DFT results

trigonal Bi4GeTe7 [P-3m1] by PBE0 -> computed minimum direct band gap 1.78 eV [measured: band gap = 0.17 eV (layered, alternating Bi2Te3 quintuple and GeBi2Te4 septuple layers, PbBi4Te7 type, single crystal, 23 K, ARPES)]
orthorhombic silicon diselenide [Ibam], on the r2SCAN+rVV10 structure by HSE -> computed minimum direct band gap 2.85 eV